SrV2F6 (space group Fddd) was studied in r2SCAN, where its atomic volume equals 14.7 Å³/atom.

Within a study of an altermagnet's splitting in HSE06 (with r2SCAN's k-mesh correction), Cl2OV2 (space group I4/mmm, tetragonal) is found to have a HSE06 mean altermagnetic band splitting of 0.578 eV.

Within r2SCAN+rVV10, Hf3TiBi5 intermetallic (space group P6_3/mcm, hexagonal) is found to have a ρ of 12.47 g/cm^3, an energy relative to competing phases of 229 meV/atom, an energy of cohesion of 4.22 eV atom⁻¹ and a total density of states (TDOS) at E_F of 0.71 per eV per atom.

the sodium yttrium iodide NaY2I6 (space group P312, trigonal) was studied in HSE06, where its calculated direct band gap equals 0.72 eV.

CaSO4 (calcium sulphate) (space group R3m, rhombohedral) was studied in HSE06, where its calculated band gap equals 7.40 eV.

Within r2SCAN, AgPbCu2Pd3O8 (space group C2/m) (element: O) is found to have an average binding energy E_b of O in the voids of the host lattice of 0.04 eV atom⁻¹, a volume expansion upon O insertion of 0.5 % and a number of O atoms inserted per formula unit of 2.

Pb2HgF6 (space group I4/mmm) was studied in r2SCAN+rVV10, where its atomic volume equals 14.9 Å³/atom.

La2O2(SO4) (space group C2/c) was studied in PBE0, where its ΔE_f equals -2.86 eV atom⁻¹.

Within PBE, the cesium lanthanum chloride Cs3LaCl6 (space group P2_1/c, monoclinic) is found to have a ΔE_f of -2.24 eV atom⁻¹.

ZrIr (space group Cmcm) was studied in PBE, where its ρ equals 12.72 g/cm^3, its energy relative to competing phases equals -116 meV/atom, its energy of cohesion equals 7.65 eV atom⁻¹ and its total density of states (TDOS) at E_F equals 0.36 per eV per atom.

the sodium aluminum selenide NaAlSe2 (space group I4/mcm, tetragonal) was studied in r2SCAN+rVV10, where its atomic volume equals 22.6 Å³/atom. In experiments on NaAlSe2 (C2/c), the volume is 24.88 Å³/atom (diffraction).

Within r2SCANh, LiCuBeS2 (space group C2/m) is found to have an atomic volume of 14.8 Å³/atom.

UAu2Al2 intermetallic (space group P-3m1, trigonal) was studied in r2SCAN, where its ρ equals 10.36 g/cm^3, its energy relative to competing phases equals 172 meV/atom, its energy of cohesion equals 4.26 eV atom⁻¹ and its total density of states (TDOS) at E_F equals 0.67 per eV per atom.

Li2O6SiTe (space group P-31c, trigonal) was studied in r2SCAN+rVV10, where its net spin moment equals 0.00 Bohr magnetons per atom.

the barium magnesium cobalt oxide Ba2MgCoO6 (space group Fm-3m, cubic) was studied in r2SCAN, where its ρ equals 6.05 g/cm^3, its energy relative to competing phases equals 130 meV/atom and its energy of cohesion equals 4.87 eV atom⁻¹.

Within r2SCAN, mullite-type Bi2Fe4O9 is found to have an atomic volume of 13.6 Å³/atom. In the lab, it shows a volume of 13.34 Å³/atom (diffraction).